Compound & Symmetry & Case & Method & Remark & Result & expt. \\
\hline
CdMnTe2 & Cm & - & PET-OMat-S+D3(BJ) (machine-learned potential) & - & formation energy -0.21 eV per atom & - \\
Sr2ZrSnO6 & C2/m & - & rigid-ion Morse (force field) & - & volume 13.7 Å³ per atom & - \\
GeZr3O8 & Amm2, #38 & - & DFT (PBE) & doubtful & hole mass (harmonic mean over directions) 1.837 m_e & - \\
wurtzite cadmium sulfide & P6_3mc, #186 & - & DFT (PBE) & - & volume 26.2 Å³ per atom & volume = 25.12 Å³/atom (diffraction) \\
β-LiAl & Fd-3m & - & r2SCAN meta-GGA & - & density of states within about 0.2 eV of the Fermi level 0.151 states/eV per atom; mean Fermi velocity 5.298 10⁵ m/s & - \\
alpha-LiH2N & I-4 & - & DFT (PBEsol) & - & hole mass (harmonic mean over directions) 4.031 m_e & - \\
Zn5MgS6 & Cm, #8 & - & DFT (PBE) & - & lattice constant a 14.36 Å; lattice constant b 3.877 Å; lattice constant c 9.243 Å; density 3.640 g/cm³; mean distance to the nearest neighbour 2.363 Å; β of the conventional cell 105.5 ° & - \\
MoZrN2 & P-3m1, #164 & on the lattice of TiMoN2 & DFT (PBEsol) & - & mean distance to the nearest neighbour 2.119 Å; mean distance from the Zr site to its 6 nearest neighbours 2.189 Å & - \\
Sr2Mn2O5 & P4/mmm & spins ferromagnetic & DFT (PBEsol) & - & volume 12.1 Å³ per atom & Sr2Mn2O5 (Pbam): volume = 12.58 Å³/atom (diffraction) \\
titanium orthosilicate & C2, #5 & +4.5% uniaxial strain along [001], other dimensions held & HSEsol & - & computed band gap 5.20 eV & - \\
1T-titanium ditelluride & - & +1.2% uniaxial strain along [1-100] & PBE+D3(BJ) & - & lattice constant a 3.727 Å; lattice constant c 6.352 Å; density 6.636 g/cm³; mean distance to the nearest neighbour 2.748 Å; shortest distance from Ti to its first shell of neighbours 2.748 Å; longest distance from Ti to its first shell of neighbours 2.757 Å & unstrained TiTe2 (CdI2 type (C6), P-3m1): a = 3.77, c = 6.51 Å; unstrained TiTe2 (P-3m1): density = 6.24 g/cm³ \\
MgGeO2 & Pm & - & rev-vdW-DF2 & doubtful & hole mass (harmonic mean over directions) 3.528 m_e & - \\
CoCdO2 & R3m, #160 & - & MACE-MPA-0 (machine-learned potential) & not the ground state & bulk modulus 116 GPa & - \\
Ge3Si3N8 & Pm & +4.5% shear strain between [100] and [010] & DFT (PBE) & - & computed band gap 3.09 eV & - \\
MoW2VSi8 & P2/m, #10 & - & PET-MAD-S 1.6 (machine-learned potential) & - & volume 13.1 Å³ per atom & - \\
CdGePAs & R3m, #160 & -3% uniaxial strain along [0001] & PET-OMAD-S (machine-learned potential) & - & energy relative to the unstrained cell 5.335 meV/atom; uniaxial stress, positive in tension -2.268 GPa & - \\